According to PBE, ordered PbZr0.5Ti0.5O3 (Pmm2) (uniaxial strain ∥ [001]: -2%) has a volume of 14.2 Å³/atom. According to MACE-MPA-0 (machine-learned potential), SnNiIn2 (P3m1) (under 8 GPa pressure) has a volume of 20.1 Å³/atom. According to PBE, ordered GaP0.6As0.4 (R3m) has a volume of 22.0 Å³/atom. At the LDA level, LuAlMgO4 (I4mm) shows a volume of 10.4 Å³/atom. According to PBEsol, Ti2CN (P-3m1) has a volume of 9.7 Å³/atom. According to LDA, Sn3N4 (I-43d) has a volume of 14.3 Å³/atom. At the LDA level, hcp Ta shows a volume of 17.6 Å³/atom. Experimentally, Ta (P-421m) has a volume of 18.44 Å³/atom (295 K, diffraction). At the PET-OMat-S (machine-learned potential) level, Co2SiO4 (Fd-3m) (+1% biaxial strain parallel to (001)) shows a volume of 9.9 Å³/atom. Experiment gives unstrained Co2SiO4 (Pnma) a volume of 10.56 Å³/atom (diffraction). At the PBEsol level, TaErC2 (R-3m) shows a volume of 12.4 Å³/atom. According to PBEsol, ZrGeSiO6 (P2) has a volume of 18.3 Å³/atom. At the PBEsol level, GeTeSe4 (Cmmm) (under 6 GPa pressure) shows a volume of 24.0 Å³/atom. At the PBE level, La2Co17C3 (R-3m) shows a volume of 12.1 Å³/atom.